Calculated properties

Within LAK, Pb₃Ru₂O₇ [#139] (remark: doubtful) is found to have a magnetic moment of 0.33 μB per atom.

Within rSCAN, CoPtNi₂ [#99] is found to have a magnetic moment of 0.93 μB per atom.

CsNdTe₂ [#166] was studied in WC (remark: not the ground state), where its magnetic moment equals 0.75 μB per atom.

Within DFT (PBE), FeCoPtNi₅ [#123] is found to have a magnetic moment of 1.02 μB per atom.

Within DFT (PBE), AgRuOS [#160] is found to have a magnetic moment of 0.26 μB per atom.

Within rev-vdW-DF2, Cr₂AsBr₂I [#25] is found to have a magnetic moment of 1.00 μB per atom.

Within r2SCAN meta-GGA, VTaO₄ [#115] (on the lattice of ScTaO4) is found to have a magnetic moment of 0.33 μB per atom.

Within DFT (PBE), AgFeS₂O₈ [#12] is found to have a magnetic moment of 0.42 μB per atom.

When unstrained FePt (P4/mmm) is measured, the net moment is 1.7 μB/atom. L10 FePt (+1.5% biaxial strain in the (001) plane) was studied in LDA (VWN), where its magnetic moment equals 1.61 μB per atom.

Within r2SCAN meta-GGA, CsNiMo2O8 [P-3] is found to have a magnetic moment of 0.20 μB per atom.

Within DFT (PBE), ZrCr6Ga2Al4 [Immm] is found to have a magnetic moment of 0.00 μB per atom.

PVSe₄ [#187] was studied in PBE+D3(BJ), where its magnetic moment equals 0.15 μB per atom.

Within r2SCAN meta-GGA, Rb₂VPAs [#71] (at 4.5 GPa) is found to have a magnetic moment of 0.38 μB per atom.

Within DFT (PBE), Hf₂NbTiO₈ [#115] is found to have a magnetic moment of 0.03 μB per atom.

A nanosheet of MnCl₂ (on the lattice of CoCl2) was studied in r2SCAN meta-GGA, where its magnetic moment equals 1.67 μB per atom.

Within r2SCAN meta-GGA, CsRbMn₂F₁₀ [#26] is found to have a magnetic moment of 0.43 μB per atom.

Within LDA+U, Hf₃VS₈ [#164] is found to have a magnetic moment of 0.11 μB per atom.

MnPtO3 [R3c] was studied in DFT (PBE), where its magnetic moment equals 0.00 μB per atom.

VCuCl₂F [#12] was studied in WC+U, where its magnetic moment equals 0.00 μB per atom.

FeNiB [Amm2] was studied in DFT (PBE), where its magnetic moment equals 0.65 μB per atom.

Within DFT (PBEsol), FeMn₂Ni₃ [#99] is found to have a magnetic moment of 0.90 μB per atom.

Within DFT (PBE), Sc₂Cr₅B₂C₂ [#55] is found to have a magnetic moment of 0.04 μB per atom.

When unstrained CoPd (phase not stated) is measured, the saturation moment per atom is 1.16 μB. Within DFT (PBE), CoPd [#187] (on the lattice of CoCu) is found to have a magnetic moment of 1.06 μB per atom.

Cs₂Na₃CoO₄ [#72] was studied in r2SCAN meta-GGA, where its magnetic moment equals 0.00 μB per atom.

TiCrN2 [P3m1] was studied in DFT (PBE), where its magnetic moment equals 0.55 μB per atom.

Within BLYP, CuIn₂Al₃O₈ [#8] is found to have a magnetic moment of 0.01 μB per atom.

Within DFT (PBEsol), Fe₂PtPd [#65] is found to have a magnetic moment of 1.61 μB per atom.

Within r2SCAN meta-GGA, CrMnS₂ [#123] is found to have a magnetic moment of 2.24 μB per atom.

Within DFT (PBEsol), FePb2TaO6 [Fm-3m] (+2% biaxial strain in the (111) plane, other dimensions held) (remark: doubtful) is found to have a magnetic moment of 0.50 μB per atom.

MnCdTe₂ [#160] (at 2 GPa) was studied in mBJ (remark: not the ground state), where its magnetic moment equals 1.25 μB per atom.

Measurements on Co0.25Ni0.75 (alloy, Fm-3m) find a saturation moment per atom of 0.89 μB. Within r2SCAN meta-GGA, CoNi₃ [#139] is found to have a magnetic moment of 0.98 μB per atom.

Within DFT-LDA, MnCrGa₂ [#225] is found to have a magnetic moment of 1.01 μB per atom.